r²SCAN+D3(BJ)-ATM run on Al₄GaNAs₄ [Cm, No. 8], Be_Al (site 1 of 4), 8.33% Be-doped finished: calculated largest gap near E_F = 0.684 eV, calculated HOMO-LUMO energy gap ΔE_HL = 0.000 eV
GW (G₀W₀@r²SCAN) run on AlGaSc₂N₄ [I-4, No. 82] finished: calculated largest gap near E_F = 3.965 eV, calculated HOMO-LUMO energy gap ΔE_HL = 3.965 eV
B1WC run on CaSrSi [P31m, No. 157], neutral Ca_Sr, 27-atom simulation cell (remark: doubtful) finished: calculated largest gap near E_F = 0.358 eV, calculated HOMO-LUMO energy gap ΔE_HL = 0.358 eV
TM run on SrZnB2O5 [C2], neutral B interstitial, 27-atom cell finished: calculated largest gap near E_F = 1.161 eV, calculated HOMO-LUMO energy gap ΔE_HL = 0.569 eV
HSE06 run on Hg₃STe₂ [C2, No. 5], Se_S, 11.1% Se-doped finished: calculated largest gap near E_F = 1.587 eV, calculated HOMO-LUMO energy gap ΔE_HL = 1.587 eV
r²SCAN+D3(BJ)-ATM run on RuPSe [P2₁/c, No. 14] finished: calculated largest gap near E_F = 0.344 eV, calculated HOMO-LUMO energy gap ΔE_HL = 0.344 eV
WC run on In₃ScS₆ [R3, No. 146] finished: calculated largest gap near E_F = 1.312 eV, calculated HOMO-LUMO energy gap ΔE_HL = 1.312 eV
mTASK run on PdRb₂SSe [Imm2, No. 44] finished: calculated largest gap near E_F = 1.706 eV, calculated HOMO-LUMO energy gap ΔE_HL = 1.706 eV
HISS run on LuYLa₂O₆ [P2₁/c, No. 14], Eu_La, 1/8 substitution (remark: doubtful) finished: calculated largest gap near E_F = 4.469 eV
DD-RSH-CAM run on potassium niobium oxide [Amm2, No. 38], neutral Fᵢ, 30-atom simulation cell finished: calculated largest gap near E_F = 4.787 eV, calculated HOMO-LUMO energy gap ΔE_HL = 4.787 eV, total spin magnetic moment of the cell = 1 Bohr magnetons, max. atomic spin moment m_s = 0.566 Bohr magnetons
HISS run on Ba2Nb2O7 [Cmc21], Hf substituting for Nb (6-fold site), 1 in 8 (remark: doubtful) finished: calculated largest gap near E_F = 2.658 eV
mBEEF run on Al₃GaInP₅ [Cm, No. 8], neutral V_P (site 4 of 5), 30-atom simulation cell finished: calculated largest gap near E_F = 0.564 eV, calculated HOMO-LUMO energy gap ΔE_HL = 0.000 eV
M08-SO run on ordered Zr₀.₇₅Ti₀.₂₅O₂ [P-43m, No. 215], N_O (4-fold site), 12.5% N-doped finished: calculated largest gap near E_F = 3.758 eV, calculated HOMO-LUMO energy gap ΔE_HL = 0.000 eV, total spin magnetic moment of the cell = 1 Bohr magnetons, max. atomic spin moment m_s = 0.580 Bohr magnetons
r²SCAN+SOC run on Ga₄In₃P₇ [R3m, No. 160], Si_P (site 4 of 7), 4.76% Si-doped finished: calculated largest gap near E_F = 0.950 eV, calculated HOMO-LUMO energy gap ΔE_HL = 0.000 eV
r²SCAN run on IrRuSrO₆ [P312, No. 149], neutral Oᵢ, 27-atom simulation cell (remark: doubtful) finished: calculated largest gap near E_F = 0.301 eV, calculated HOMO-LUMO energy gap ΔE_HL = 0.301 eV
RS-DDH run on chalcopyrite AgGaS2 [I-42d], Al substituting for Ga, 1 in 16 finished: calculated largest gap near E_F = 2.399 eV, calculated HOMO-LUMO energy gap ΔE_HL = 2.399 eV [lab value: undoped AgGaS2 (chalcopyrite, I-42d): band gap 2.7 eV (298 K)]
revPBE0 run on γ-nickel(II) orthosilicate finished: calculated largest gap near E_F = 5.498 eV, calculated HOMO-LUMO energy gap ΔE_HL = 5.498 eV, max. atomic spin moment m_s = 1.751 Bohr magnetons [lab value: Ni2SiO4 (Pnma): ordered moment 2.08 μB (for Ni, the larger of two sites' moments, at 2 K, by neutron diffraction, on a powder)]
HSE03 run on GaCuBr₄ [I-4, No. 82], Cl_Br, 1/20 substitution finished: calculated largest gap near E_F = 3.280 eV, calculated HOMO-LUMO energy gap ΔE_HL = 3.280 eV
rev-vdW-DF2 run on SnPdSe₄, isolated sheet finished: calculated largest gap near E_F = 0.598 eV, calculated HOMO-LUMO energy gap ΔE_HL = 0.598 eV
PBEsol run on CdI2-type silicon disulfide, Ru_Si, 1/9 substitution (remark: doubtful: the moment doesn't fit the electron count, so bands are partly filled on this k-mesh) finished: calculated largest gap near E_F = 1.099 eV, calculated HOMO-LUMO energy gap ΔE_HL = 0.000 eV
HSE06 run on Zr₂HfS₃Se₃, neutral V_S (next to 1 Hf and 2 Zr) in a sheet, 27-atom simulation cell finished: calculated largest gap near E_F = 1.549 eV
PBEsol run on 2H delafossite copper(I) aluminate, P_O, 1/16 substitution finished: calculated largest gap near E_F = 1.200 eV, calculated HOMO-LUMO energy gap ΔE_HL = 0.000 eV
CAM-B3LYP run on HgWO4 [C2/c] finished: calculated largest gap near E_F = 6.809 eV, calculated HOMO-LUMO energy gap ΔE_HL = 6.809 eV
TASK run on M-type GdTaO4 [C2/c], Cl substituting for O (4-fold site), 1 in 16 finished: calculated largest gap near E_F = 4.439 eV, calculated HOMO-LUMO energy gap ΔE_HL = 0.038 eV
HSE06 run on CdCsN₃O₆ [R3, No. 146], S_N, 16.7% S-doped finished: calculated largest gap near E_F = 2.217 eV, calculated HOMO-LUMO energy gap ΔE_HL = 2.217 eV, total spin magnetic moment of the cell = 1 Bohr magnetons, max. atomic spin moment m_s = 0.176 Bohr magnetons
MGGAC run on IrSr₄O₆ [R-3c, No. 167], Cl_O, 8.33% Cl-doped finished: calculated largest gap near E_F = 2.280 eV
r²SCAN+D3(BJ) run on Ga₂In₂S₃Te [P3m1, No. 156], neutral V_In (site 1 of 2), 32-atom simulation cell finished: calculated largest gap near E_F = 0.791 eV, calculated HOMO-LUMO energy gap ΔE_HL = 0.000 eV
HISS run on tetragonal calcium tungsten oxide finished: calculated largest gap near E_F = 6.708 eV, calculated HOMO-LUMO energy gap ΔE_HL = 6.708 eV
HSE06 run on TiTlCs₂Br₆ [I4/mmm, No. 139], Cl_Br, 1/18 substitution (remark: doubtful) finished: calculated largest gap near E_F = 2.670 eV
HSE06 run on InSc₃Y₂N₆ [P2/m, No. 10], neutral V_N (next to 2 Sc and 4 Y), 24-atom simulation cell finished: calculated largest gap near E_F = 0.872 eV, calculated HOMO-LUMO energy gap ΔE_HL = 0.000 eV
rVV10 run on PdSe₆Cl₂ [P2₁/c, No. 14] finished: calculated largest gap near E_F = 0.876 eV, calculated HOMO-LUMO energy gap ΔE_HL = 0.876 eV
r²SCAN+D3(BJ) run on Sn₄CdMgO₆ [Cm, No. 8], neutral V_O (next to 1 Cd, 1 Mg and 2 Sn), 36-atom simulation cell finished: calculated largest gap near E_F = 1.290 eV, calculated HOMO-LUMO energy gap ΔE_HL = 1.290 eV